Computed values

## Heusler GaVMn2 [Fm-3m, #225]
GGA-PBEsol results
spin moment of manganese: 1.28 Bohr magnetons
spin moment of vanadium: 0.62 Bohr magnetons
expt.: ordered moment = -1.28 μB (for Mn, 295 K, neutron diffraction at room temperature), ordered moment = 0.71 μB (for V, 295 K, neutron diffraction at room temperature)

## rhodochrosite (manganous carbonate)
r2SCANh results
spin moment of manganese: 4.30 Bohr magnetons
expt.: ordered moment = 5 μB (calcite, for Mn)

## MnCuO2 [C2/m, #12]
PBE+U results
spin moment of manganese: 3.48 Bohr magnetons
expt.: ordered moment = 3.03 μB (for Mn, 4 K, neutron powder diffraction)

## MnCu6La4S10 [P-1, #2]
vdW-DF-cx results
spin moment of manganese: 4.12 Bohr magnetons

## LiMnPO4 [Pnma]
DFT-LDA results
spin moment of manganese: 3.98 Bohr magnetons
expt.: ordered moment = 4.29 μB (olivine, for Mn)

## β-MnS [F-43m]
GGA-PBEsol results
spin moment of manganese: 3.62 Bohr magnetons
expt.: ordered moment = 5 μB (β, for Mn, 4.7 K)

## cubic potassium trifluoromanganate
vdW-DF2 results
spin moment of manganese: 4.15 Bohr magnetons
expt.: ordered moment = 5 μB (perovskite, for Mn)

## spinel manganese thiochromite
B3LYP results
spin moment of manganese: 4.28 Bohr magnetons
spin moment of chromium: 2.86 Bohr magnetons
expt.: ordered moment = 4.7 μB (for Mn, at 4.2 K, by neutron diffraction), ordered moment = 3 μB (powder, for Cr, 4.2 K, neutron diffraction)

## hexagonal yttrium manganate [P6_3cm, #185]
B3LYP results
spin moment of manganese: 3.22 Bohr magnetons
expt.: ordered moment = 3.3 μB (for Mn, 10 K, neutron powder diffraction)

## caesium manganese bromide [P6_3/mmc, #194]
PBE+D3 results
spin moment of manganese: 4.34 Bohr magnetons
expt.: ordered moment = 3.5 μB (CsNiCl3 type, for Mn, 4.5 K)

## ZnMn2O4 [I41/amd]
PBE0 results
spin moment of manganese: 3.30 Bohr magnetons

## Pd2MnSn [Fm-3m]
HSE06+D3 results
spin moment of manganese: 4.35 Bohr magnetons
expt.: ordered moment = 4.2 μB (for Mn)

## braunite (Mn7SiO12)
optB88-vdW results
spin moment of manganese: 3.88 Bohr magnetons

## dimanganese silicate [Pnma, #62]
r2SCANh results
spin moment of manganese: 4.25 Bohr magnetons
expt.: ordered moment = 4.33 μB (tephroite, single crystal, for Mn, 20 K, M2 site, antiferromagnetic component, in applied magnetic field, polarized neutron diffraction)

## alpha-manganic oxide [Pbca, #61]
rev-vdW-DF2 results
spin moment of manganese: 3.17 Bohr magnetons
expt.: ordered moment = 3.1 μB (for Mn, 2 K, neutron powder diffraction)

## barium manganese arsenide [I4/mmm, #139]
HSE06 hybrid DFT results
spin moment of manganese: 4.24 Bohr magnetons
expt.: ordered moment = 3.88 μB (tetragonal ThCr2Si2-type, for Mn, 10 K, neutron powder diffraction)

## hexagonal GaPtMn [P6_3/mmc, #194]
LAK results
spin moment of manganese: 4.14 Bohr magnetons

## K2Mn(SO4)2·2H2O [P-1, #2]
r2SCAN+D4 results
spin moment of manganese: 4.24 Bohr magnetons

## spessartine (Al2Mn3Si3O12)
revTPSS results
spin moment of manganese: 4.27 Bohr magnetons

## hexagonal Mn3Ge [P63/mmc]
BLYP results
spin moment of manganese: 1.98 Bohr magnetons
expt.: ordered moment = 2.4 μB (D0_19, for Mn, 77 K, composition Mn3.4Ge)

## L12 IrMn3 [Pm-3m, #221]
HSE06+D3 results
spin moment of manganese: 4.19 Bohr magnetons
expt.: ordered moment = 2.6 μB (L12 (AuCu3 type), for Mn)

## MnV2O4 [Fd-3m]
BLYP results
spin moment of manganese: 3.75 Bohr magnetons
spin moment of vanadium: 1.41 Bohr magnetons
expt.: ordered moment = 4.2 μB (for Mn, roughly, at 5 K, by neutron diffraction, on a powder), ordered moment = 1.3 μB (for V, roughly, at 5 K, by neutron diffraction, on a powder)

## Heusler GaMnRu2 [Fm-3m, #225]
revTPSS results
spin moment of manganese: 2.48 Bohr magnetons

## Mn3B4 [Immm, #71]
revTPSS results
spin moment of manganese: 1.69 Bohr magnetons
expt.: ordered moment = 2.92 μB (for Mn, the larger of two Mn sites' saturated moments, by neutron diffraction)